At the HSE06 level, the (11-20) surface of Mg2SeTe (space group P3m1) (13.2 Å film) shows a computed minimum direct band gap of 3.199 eV.
At the HSE06 level, Zn2BeSe2Te(11-20) (space group P3m1) (film thickness 6.0 Å) shows a computed bandgap energy of 2.71 eV.
According to OFR2, germanium incorporated on the carbon sublattice (next to 3 Ta and 3 Ti) in V2Ti2Ta3C7 (space group R-3m) (14.3% Ge-doped) has an electronic DOS in a window of about ±0.4 eV centered on the Fermi energy of 0.434 states/eV per atom.
At the HSE06 level, Ag2BaSb2(110) (space group P4/nmm) (film thickness 9.5 Å) shows an electronic DOS in a window of about ±0.2 eV centered on the Fermi energy of 0.407 states/eV per atom.
At the r2SCAN level, a neutral vacancy on the tantalum sublattice in In4TaTi5 (space group P4/mmm) (40-site supercell, all Δμ = 0 relative to the elemental phases) shows a ΔEf of 2.42 eV.
At the r2SCAN level, Ni6Co6W2NbTa (space group Imm2) shows a V/N of 11.6 Å3/atom.
According to HSE06+D3, a nanosheet of ScTeI (space group Pmmn) (3-layer-thick film) has a cleavage energy of 0.17 J/m^2.
At the PBEsol level, arsenic incorporated on the germanium sublattice (site 1 of 8) in SnGe8Si3 (space group P3m1) (1 out of 32) shows a computed ε(lowest unoccupied) − ε(highest occupied) of 0.000 eV.
At the r2SCAN level, titanium incorporated on the scandium sublattice in PtRh2Sc (space group P4/mmm) (1 out of 8) shows an electronic DOS in a window of about ±0.4 eV centered on the Fermi energy of 0.800 states/eV per atom.
According to optB86b-vdW, PtSnO4 (space group C2/m) has a hole effective mass mh* harmonically averaged over directions of 2.398 m0.
According to WC, Ga3BN2P2 (space group P3m1) has an electronic DOS in a window of about ±0.2 eV centered on the Fermi energy of 0.055 states/eV per atom.
According to HISS, SrPtTeO6 (space group P312) has an electron effective mass m* of 2.64 m0.
At the HSE06 level, W7Co6 (space group R-3m) (remark: doubtful: it includes the strain energy of another functional's geometry) shows an E_f of 0.37 eV atom⁻¹.
At the PBEsol level, a neutral vacancy on the gallium sublattice (site 2 of 2) in SnGa2MgN4 (space group Pm) (32-site supercell, all Δμ = 0 relative to the elemental phases) shows a ΔEf of 7.36 eV.
According to HSE06, C substituting for O (3-fold site) in SrSnO3 (space group Imma) (1 in 18) has a substitution energy of 7.76 eV.
According to PBEsol, N substituting for C (site 1 of 4) in Si2C (space group Cm) (1 in 12) has a substitution energy of 0.36 eV.
In the lab, ZrSnS3 (Pnma) shows a band gap of 1.21 eV (powder, optical measurement). According to HSE06, ZrSnS3 (space group Pnma) has a computed bandgap energy of 1.68 eV.
According to Stillinger-Weber (force field), Cd4SSe2Te (space group Amm2) has a B0 of 52 GPa.
According to HSE06, the (010) surface of La2PdNiCu (space group P21/m) (8.3 Å film) has an electronic DOS in a window of about ±0.2 eV centered on the Fermi energy of 0.552 states/eV per atom.
According to PBEsol, CrNb4N5(100) (space group I4/m) (film thickness 6.9 Å) has a total magnetic moment per atom of 0.34 Bohr magnetons per atom.
According to HISS, GaCu2Hf2(100) (space group P4/mbm) (film thickness 13.0 Å) has an electronic DOS in a window of about ±0.2 eV centered on the Fermi energy of 0.417 states/eV per atom.
According to WC, W8Nb (space group I4/mmm) has an electronic DOS in a window of about ±0.4 eV centered on the Fermi energy of 0.427 states/eV per atom.
Experimentally, undoped Ga2Te3 (defect zincblende, F-43m) has a band gap of 1.35 eV. According to PBEsol, silicon incorporated on the gallium sublattice in Ga2Te3 (space group I4_1md) (1 out of 12) has a computed maximum bandgap in the neighbourhood of the Fermi energy of 0.474 eV and a computed ε(lowest unoccupied) − ε(highest occupied) of 0.000 eV.
According to r²SCAN+SOC, cadmium incorporated on the molybdenum sublattice in β-MoB2 (1 out of 8) has an electronic DOS in a window of about ±0.4 eV centered on the Fermi energy of 0.241 states/eV per atom.